Task: estimate the r2SCAN+rVV10 result for Ag2ZnSnTeSe3 [Cm].
Answer: atomic volume 27 A^3/atom

Task: estimate the r2SCAN+rVV10 result for Zr3GaO [Pnma].
Answer: atomic volume 17 A^3/atom

Task: estimate the DFT (r2SCAN) result for Ac2CdZn [Fm-3m].
Answer: atomic volume 32 A^3/atom

Task: estimate the hybrid DFT (HSE06) result for KCuO2 [Cmcm].
Answer: atomic volume 18 A^3/atom
As measured, KCuO2 (Cmcm) has a volume of 17.33 Å³/atom (diffraction).